* β-PbO, under an applied pressure of 2 GPa: rev-vdW-DF2 atomic volume 18.3 Å^3/atom; vs expt.: PbO (Pbcm) at ambient pressure: volume = 19.08 Å³/atom (diffraction)
* LiCdBN2 in I-4m2: HSE06 hybrid DFT calculated VBM–CBM gap 2.54 eV
* CdHg3Zn4Se8 in P3m1, (10-10) biaxial strain, ε_∥ = +1.6%, ε_⊥ = 0: HSE06 hybrid DFT calculated VBM–CBM gap 0.59 eV
* Ca2FeBiO6 in C2/m: MS-B86bl (remark: not the ground state; doubtful: it includes the strain energy of another functional's geometry) heat of formation -1.69 eV per atom
* GaAl4N2P3 in I-4m2: r2SCAN meta-GGA heat of formation -0.79 eV per atom
* Cu2NiO2 in C2/c, moments aligned ↑↑↓↓: DFT-LDA maximum atom-resolved spin moment 1.206 μB, total energy relative to the ferromagnetically initialised calculation 30.04 meV per Ni atom
* Pt2HfGe2 in I4/mmm: DFT-LDA (remark: doubtful: it includes the strain energy of another functional's geometry) heat of formation -0.37 eV per atom
* Mn23C6 in Fm-3m, at 1.5 GPa: DFT (PBEsol) (remark: doubtful) unit cell dimension a 10.22 Å, theoretical density 8.302 g/cc, nearest-neighbor distance averaged over all atoms 2.066 Å; vs expt.: Mn23C6 (Fm-3m) at ambient pressure: density = 7.53 g/cm³ (X-ray density); Mn23C6 (complex fcc, Fm-3m) at ambient pressure: a = 10.585 Å
* V2Re2S3Te5 in P3m1, using the Mo2Re2S3Te5 cell parameters: HSE06 hybrid DFT (remark: doubtful) total magnetic moment per atom 0.29 μ_B/atom
* GdY2Ag3In3 in Amm2, biaxially strained by +1% in the (001) plane: PET-OMat-S (machine-learned potential) ΔE vs. the undeformed cell 1.541 meV/atom, direction-averaged in-plane stress σ_ip (positive for tension) 1.007 GPa
* InNiF6 in R-3, ferromagnetic (10-10) planes stacked antiferromagnetically: r2SCAN meta-GGA (remark: doubtful: it includes the strain energy of another functional's geometry) total energy minus that of the run with ferromagnetic starting moments 86.86 meV per Ni atom
* D022 VAl3 in I4/mmm, biaxially strained by +2% in the (110) plane: TPSS atomic volume 15.0 Å^3/atom